Computed values

tetragonal HfZrAl6 (100) surface (I4mm), 4.0 Å thick layer | GGA-PBEsol | workfunction: 4.1 eV
rhombohedral Mg2SSe (R-3m), N(S), 1/8 substitution | GGA-PBEsol (remark: doubtful: the moment doesn't fit the electron count, so bands are partly filled on this k-mesh) | calculated largest spacing between adjacent energy levels near the Fermi level: 1.593 eV | calculated gap between the highest occupied and lowest unoccupied levels: 0.000 eV
triclinic Cd6ZnS7 (P1), neutral V(Cd) (site 4 of 6), 28-atom supercell | GGA-PBEsol | mean outward relaxation of the nearest neighbours around the defect: -0.124 Å | max. displacement of host atoms: 0.211 Å
trigonal tin dioxide (P3221) | GGA-PBEsol | calculated largest spacing between adjacent energy levels near the Fermi level: 1.697 eV | calculated gap between the highest occupied and lowest unoccupied levels: 1.697 eV [lab value: SnO2 (P42/mnm): band gap 3.6 eV (0 K)]
monoclinic manganese pyrovanadate (C2/m) | PET-OMat-S (machine-learned potential) | average volume per atom: 13 Å³ per atom [lab value: volume 12.85 Å³/atom (diffraction)]
orthorhombic Ga3AsSb2 (Imm2) | r2SCAN meta-GGA (remark: doubtful: it includes the strain energy of another functional's geometry) | formation energy: -0.3 eV/atom
gallium arsenide (110) surface, 4.0 Å thick layer | WC | calculated smallest valence-to-conduction band gap at the same k-point: 1.841 eV [lab value: bulk GaAs (zincblende, F-43m): band gap 1.42 eV (300 K, spectroscopic ellipsometry)]
hexagonal ScTlS2 (P63/mmc), Sn(Sc), 12.5% Sn-doped | GGA-PBE (remark: doubtful: the moment doesn't fit the electron count, so bands are partly filled on this k-mesh) | net magnetic moment of the simulation cell (spin only): 0.556 μB | maximum local spin moment: 0.092 μB
aluminum nitride (10-10) surface, 8.1 Å thick layer | GGA-PBEsol | electron affinity (EA): 3.1 eV [lab value: AlN (P63mc): electron affinity 1.9 eV]
trigonal Ge2Sc2Se5 (P-3m1), two-dimensional structure, 1 monolayer | DFT-LDA | formation energy: -1.0 eV/atom
Zr4CN3 (R-3m) | GGA-PBE | N(E) within ~0.4 eV of E_F: 0.304 states/eV per atom
monoclinic Ga2B2N2SbAs (Pm) | vdW-DF-cx (remark: doubtful: it includes the strain energy of another functional's geometry) | mixing enthalpy with respect to Pmn21 GaBNAs and Pmn21 GaBNSb: 27.15 meV/atom
β-ZrSi (Cmcm) | GGA-PBE | N(E) within ~0.4 eV of E_F: 0.330 states/eV per atom
tetragonal TiNbN2 (001) surface (I41/amd), 8.6 Å thick layer | DFT-LDA | workfunction: 3.3 eV
trigonal Mg3SSeTe (11-20) surface (P3m1), 8.6 Å thick layer | DFT-LDA | calculated band gap E_g: 2.1 eV
body-centered tetragonal zinc oxide (100) surface, 11.0 Å thick layer | HSE06@PBE | electron affinity (EA): 4.4 eV [lab value: ZnO (wurtzite, P63mc): electron affinity 4.57 eV (298 K)]
trigonal HfMoS2Te2 (P3m1) | PBE+D3(BJ) | average volume per atom: 22 Å³ per atom
rhombohedral InGaMgO4 (11-20) surface (R3m), 5.0 Å thick layer | r2SCAN meta-GGA (remark: doubtful: it includes the strain energy of another functional's geometry) | surface energy γ: 1.4 J m⁻²
rhombohedral Ga2AlInO6 (R3) | GGA-PBEsol | CBM effective mass: 0.25 m_0
orthorhombic Ba2CuO3 (Immm), neutral V(Ba), relative to the pure elements, supercell of 30 atoms | MACE-MPA-0 (machine-learned potential) | defect formation energy: 5.3 eV
2H ε-gallium selenide | PBE+D3(BJ) | average volume per atom: 25 Å³ per atom [lab value: volume 24.14 Å³/atom (diffraction)]
trigonal Mo2Co2NiSi4 (P3m1) | PET-OMat-S (machine-learned potential) | Voigt–Reuss–Hill shear modulus: 41.97 GPa | E_VRH: 116.7 GPa | elastic stiffness coefficient c11: 230.6 GPa | elastic stiffness coefficient c12: 148.9 GPa | elastic stiffness coefficient c13: 136.7 GPa | elastic stiffness coefficient c33: 285.1 GPa
SnSiSe4 (P21/c) | r2SCAN meta-GGA | calculated band gap E_g: 0.0 eV
monoclinic ScNbP2Br2 (Pm), two-dimensional structure, 1 monolayer | DFT-LDA (remark: doubtful) | ionisation energy: 5.9 eV